Simulation summary

r2SCAN predicts that MgO has an enthalpy of formation of -2.96 eV atom⁻¹. In the lab, it shows a formation enthalpy of -600 kJ/mol (powder, tabulated experimental enthalpy).
AM05 gives η-AuSn4 (Ccce) an enthalpy of formation of -0.11 eV atom⁻¹. In the lab, AuSn4 (phase not stated) shows a formation enthalpy of -9.25 kcal/mol (298.15 K).
r2SCAN predicts that BiCdO2Cl (P2_1/m) has an enthalpy of formation of -1.38 eV atom⁻¹.
B3LYP predicts that sillenite Bi12GeO20 has an enthalpy of formation of -1.25 eV atom⁻¹.
HSE06+D3 predicts that spinel ZnSc2S4 has an enthalpy of formation of -1.87 eV atom⁻¹.
r²SCAN-L predicts that B2 CsCl has an enthalpy of formation of -2.18 eV atom⁻¹. Experimentally, it has a formation enthalpy of -106.3 kcal/mol (from solid metal and gaseous halogen).
HSE06 gives L12 PdCu3 (Pm-3m) an enthalpy of formation of -0.15 eV atom⁻¹.
optB88-vdW predicts that spinel LiTi2O4 (Fd-3m) has an enthalpy of formation of -3.13 eV atom⁻¹.
r²SCAN0 predicts that Ba2B10O17 (P-1) has an enthalpy of formation of -2.83 eV atom⁻¹.
BEEF-vdW, with its ensemble's spread gives α-MoSi2 (I4/mmm) an enthalpy of formation of -0.47 eV atom⁻¹. Experimentally, MoSi2 (I4/mmm) has a formation enthalpy of -130 kJ/mol.
BEEF-vdW predicts that zinc-blende CuF has an enthalpy of formation of -0.93 eV atom⁻¹.
rVV10 predicts that α-SnO has an enthalpy of formation of -1.44 eV atom⁻¹. In the lab, it shows a formation enthalpy of -286.2 kJ/mol, or -1.483 eV/atom (298 K).
RPBE gives CeVO4 (I4_1/amd) an enthalpy of formation of -2.87 eV atom⁻¹.
vdW-DF3-opt2 predicts that B1 BaS has an enthalpy of formation of -2.24 eV atom⁻¹. When it is measured, the formation enthalpy is -111.2 kcal/mol (291 K).
OFR2 gives HfAu2 (I4/mmm) an enthalpy of formation of -0.59 eV atom⁻¹.
BLYP gives skutterudite RhAs3 an enthalpy of formation of -0.32 eV atom⁻¹.
optB88-vdW predicts that FeB-type TiSi (Pnma) has an enthalpy of formation of -0.70 eV atom⁻¹. Experiment gives it a formation enthalpy of -39.2 kcal/mol (298 K).
LDA gives Ag2PdO2 (Immm) an enthalpy of formation of -0.34 eV atom⁻¹.
MS2 gives CaB6 (Pm-3m) an enthalpy of formation of -0.42 eV atom⁻¹. Experiment gives it a formation enthalpy of -28.6 kcal/mol (298 K).
r²SCAN+D4 gives orthorhombic SiP an enthalpy of formation of -0.17 eV atom⁻¹. In the lab, SiP (Cmc21) shows a formation enthalpy of -61.9 kJ/mol, or -0.321 eV/atom (298 K).
optB86b-vdW gives B3 BeSe an enthalpy of formation of -0.84 eV atom⁻¹.
MACE-MPA-0 (a learned potential that was trained on PBE), at its own relaxed structure and not DFT's predicts that rhombohedral Bi2Te3 (R-3m) has an enthalpy of formation of -0.28 eV atom⁻¹. In experiments on Bi2Te3 (R-3m), the formation enthalpy is -78.24 kJ/mol (298 K).
revPBE gives Cs3Sb2Br9 (P-3m1) an enthalpy of formation of -1.21 eV atom⁻¹.
rVV10 gives alpha-SnS (Pnma) an enthalpy of formation of -0.55 eV atom⁻¹. Measurements on it find a formation enthalpy of -100 kJ/mol, or -0.518 eV/atom (298 K).
rVV10 predicts that spinel MgCr2O4 has an enthalpy of formation of -2.42 eV atom⁻¹. Measurements on it find a formation enthalpy of -426.3 kcal/mol (298 K).
r²SCAN+rVV10, corrected for spin-orbit coupling gives CuHg(SeO3)2 (P21/c) an enthalpy of formation of -0.78 eV atom⁻¹.
optB88-vdW predicts that ScCl3 (R-3) has an enthalpy of formation of -2.41 eV atom⁻¹. In experiments on it, the formation enthalpy is -215 kcal/mol (BiI3 type, 298 K).
r²SCAN+rVV10, corrected for spin-orbit coupling gives skutterudite IrAs3 an enthalpy of formation of -0.48 eV atom⁻¹.
vdW-DF2 gives Re2O7 (P2_12_12_1) an enthalpy of formation of -1.86 eV atom⁻¹. In experiments on it, the formation enthalpy is -1245 kJ/mol (298 K).
PBEsol predicts that Na2ZnSn2S6 (Fdd2) has an enthalpy of formation of -0.71 eV atom⁻¹.
LDA predicts that CaTiSiO5 (C2/c) has an enthalpy of formation of -3.41 eV atom⁻¹. As measured, CaTiSiO5 (P21/c) has a formation enthalpy of -2601.4 kJ/mol (298.15 K).
r²SCAN+D4 gives demicheleite-(I) (BiSI) (Pnma) an enthalpy of formation of -0.50 eV atom⁻¹. In the lab, it shows a formation enthalpy of -0.4204 eV/atom (powder, 298 K, EMF of concentration cells).